DFT results

monoclinic ordered CaS$_{0.8}$Se$_{0.2}$ (C2/m) was studied in LDA, where its volume per atom equals 22.4 Å^3/atom.
trigonal BaCdCu$_{2}$P$_{2}$ (P$\bar{3}$m1) (constrained to the BaMgCu$_{2}$P$_{2}$ lattice) was studied in r2SCAN, where its lowest ω$_{opt}$(Γ) (< 0 if imaginary) equals 85.83 cm^-1.
orthorhombic PbZn$_{3}$Se$_{3}$Te (Pmm2) was studied in PBEsol (remark: doubtful), where its mean high-frequency relative permittivity equals 8.759 and its long-wavelength index of refraction (isotropic average) equals 2.960.
Within HSE12s+SOC, cubic SrYAl$_{4}$ (F$\bar{4}$3m) ((110) plane strained biaxially by +0.5%) is found to have a DOS within ~0.2 eV of E$_{F}$ of 0.477 states/eV per atom, an energy difference ΔE with respect to the unstrained lattice of 0.500 meV per atom and a mean in-plane normal stress in the tension-positive convention of 0.750 GPa.
Within r2SCAN, CsRbTlInO4 (P2/m) is found to have a lowest ω$_{opt}$(Γ) (< 0 if imaginary) of 60.86 cm^-1, a mean high-frequency relative permittivity of 4.423 and a long-wavelength index of refraction (isotropic average) of 2.103.
Within HISS+SOC, monoclinic BaHBrCl (Pm) (under 2 GPa pressure) (remark: without LO-TO splitting) is found to have a highest Γ-point phonon frequency of 4468 cm^-1.
Within HSE06, NaCd2GaSe2S2 (Fmm2) is found to have a calculated energy gap of 2.37 eV.
monoclinic Ca$_{3}$AlGa$_{2}$Si$_{2}$NbO$_{14}$ (C2) was studied in HSE06, where its calculated min. direct gap equals 5.513 eV.
Measurements on unstrained CdGeP2 (I-42d) find a volume of 22.15 Å³/atom (diffraction). chalcopyrite CdGeP$_{2}$ ((001) plane strained biaxially by -1%) was studied in r2SCAN, where its volume per atom equals 22.3 Å^3/atom.
Within rev-vdW-DF2, orthorhombic Ca$_{6}$PtAg (Amm2) (+2.25% axial strain in the [010] direction) is found to have a volume per atom of 32.1 Å^3/atom.
Within WC, tetragonal LaMgPtGe$_{2}$ (I$\bar{4}$m2) (constrained to the SrMgPtGe$_{2}$ lattice) is found to have a calculated energy gap of 0.00 eV.
Within r²SCANh, monoclinic Ba$_{2}$SrMg$_{2}$As$_{4}$ (C2/m) is found to have a volume per atom of 28.5 Å^3/atom.